We ran r2SCAN+rVV10 on RuRhCo2 [Cmmm] (-0.8% biaxial strain in the (001) plane) and found that its N(E) within ~0.2 eV of EF is 1.064 states/eV per atom, its mean magnitude of the group velocity on the Fermi surface is 3.324 10⁵ m/s, its spin polarization around the Fermi energy is -18.72 % and its highest spin magnetic moment among all atomic sites is 2.067 Bohr magnetons. We ran DFT (PBE) on iron(III) oxide [R-3c] (-1% uniaxial strain along [11-20]) and found that its magnetization M is 0.40 Bohr magnetons per atom. Experiment gives unstrained Fe2O3 (α (hematite), R-3c) a saturation moment per atom of 0.002 μB (in a saturating field, along perpendicular to [111], weak ferromagnetic moment of canted antiferromagnet). We ran DFT (PBE) on hcp cobalt (-4.5% biaxial strain in the (0001) plane) and found that its magnetization M is 1.57 Bohr magnetons per atom. As measured, unstrained Co (P63/mmc) has a saturation moment per atom of 1.7 μB (bulk). When Ru5PdGe2Si [Amm2] (at 3 GPa) is calculated with TPSS, the N(E) within ~0.2 eV of EF is 0.783 states/eV per atom. We ran GW (G₀W₀@PBE) on Y2HfTiO7 [Cm] and found that its calculated bandgap is 6.04 eV. When Ba2ZrPbO6 [P4/mmm] is calculated with DFT (r2SCAN), the electron effective mass m* is 0.22 m₀. When BaSrRuTiO6 [P4/nmm] is calculated with hybrid DFT (HSE06), the calculated bandgap is 0.00 eV. We ran DFT (PBEsol) on LiLaBi2 [P4/nmm] and found that its volume is 27.3 Å³/atom. When ReMoS2Se2 [Pm] is calculated with PBE+D3(BJ), the crystallographic density Dx is 7.669 g/cm^3, the mean nearest-neighbour (NN) spacing is 2.425 Å, the a is 5.576 Å, the b is 3.165 Å, the c lattice constant is 12.37 Å and the conventional unit-cell parameter β is 90.21 deg. We ran MACE-MPA-0 (machine-learned potential) on Pb3SnZr2O9 [Cmmm] and found that its formation energy from the elements is -2.20 eV per atom. We ran DFT (PBEsol) on Al3GaSb2As2 [Pmm2] and found that its electron effective mass m* is 0.08 m₀. When Hg2PBr [R3m] is calculated with DFT (PBEsol), the calculated bandgap is 0.00 eV. We ran DFT-LDA on a sheet of Hf2VS6 and found that its calculated bandgap is 0.00 eV. We ran DFT (PBEsol) on α-tungsten diphosphide (-2% biaxial strain in the (100) plane) and found that its a is 8.498 Å, its b is 3.086 Å, its c lattice constant is 7.304 Å, its crystallographic density Dx is 9.681 g/cm^3, its mean nearest-neighbour (NN) spacing is 2.367 Å and its shortest center-to-vertex distance in the P coordination polyhedron is 2.186 Å. Measurements on WP2 (alpha, monoclinic OsGe2-type, C2/m) find a = 8.49, b = 3.162, c = 7.456 Å (single crystal, single-crystal X-ray diffraction, on the paper's own axes). Measurements on unstrained WP2 (α, C2/m) find a density of 9.3 g/cm³. We ran optB88-vdW on Hf4S2Se3Te3 [P3m1] (on the lattice of Ti4S2Se3Te3) and found that its calculated bandgap is 0.00 eV. When SiWO4 [Cmmm] is calculated with DFT-LDA, the volume is 9.2 Å³/atom.